r2SCAN+rVV10 gives L12 Fe3Pt (Pm-3m) (+1.2% biaxial strain in the (110) plane) a magnetic moment of 2.32 μB/atom. Experiment gives unstrained Fe0.75Pt0.25 (Pm-3m) a saturation moment per atom of 2.15 μB. HSE06+D3(BJ) gives V<sub>3</sub>S<sub>5</sub>Se (#156) (lattice parameters set to Mo<sub>3</sub>S<sub>5</sub>Se values) a magnetic moment of 0.33 μB/atom. DFT-r2SCAN predicts that ZnMnP (#129) has a magnetic moment of 0.79 μB/atom. DFT-r2SCAN predicts that Fe<sub>8</sub>Co<sub>2</sub>SnSi (#139) has a magnetic moment of 2.00 μB/atom. DFT-HSE06 predicts that ScPdCoGa (#216) (remark: not the ground state) has a magnetic moment of 0.31 μB/atom. r2SCAN+rVV10 predicts that 1T-vanadium ditelluride (#164) (-1.5% (0001) biaxial strain) has a magnetic moment of 0.43 μB/atom. r2SCAN-L predicts that CrN (P-62m) has a magnetic moment of 0.56 μB/atom. PBEsol+SOC gives NaErSe<sub>2</sub> (#166) a magnetic moment of 0.69 μB/atom. v2-sregTM gives Fe<sub>4</sub>Al<sub>3</sub> (#139) (uniaxial strain ∥ [001]: +3%) a magnetic moment of 1.25 μB/atom. MS0 predicts that V<sub>2</sub>NbFe (#123) (remark: doubtful) has a magnetic moment of 0.12 μB/atom. EV93 gives ScSbNi<sub>2</sub>O<sub>6</sub> (#146) (-1% (11-20) biaxial strain) (remark: not the ground state) a magnetic moment of 0.40 μB/atom. BEEF-vdW gives NiCo5 (P2/m) a magnetic moment of 1.47 μB/atom.